Calculated properties

r²SCAN gives tetragonal CsRuIrAs2 in No. 131 an average volume per atom of 24.4 Å³ per atom.
r²SCAN+rVV10 gives NaGaSi2N4 in I-4 an E_f of -0.97 eV per atom.
r²SCAN+D4 gives monoclinic TiTeO4 in No. 15 a volumetric mass density of 5.53 g/cm³.
r²SCAN predicts that orthorhombic BaCaPt in No. 62 has an average volume per atom of 30.7 Å³ per atom.
r²SCAN gives tetragonal LaFeGe3 in No. 107 an average volume per atom of 19.2 Å³ per atom. As measured, it has a volume of 19.01 Å³/atom (295 K, diffraction).
r²SCAN+rVV10 gives rhombohedral NaAg2YCl6 in No. 148 a volumetric mass density of 3.59 g/cm³, an energy relative to competing phases of 20 meV atom⁻¹ and a cohesive energy of 3.72 eV per atom.
r²SCAN gives kolbeckite (ScPO4·2H2O) an ε(0) of 6.5.
r²SCAN predicts that TlAlMo2O8 in P-3m1 has an ion-clamped dielectric constant (r²SCAN) of 3.26.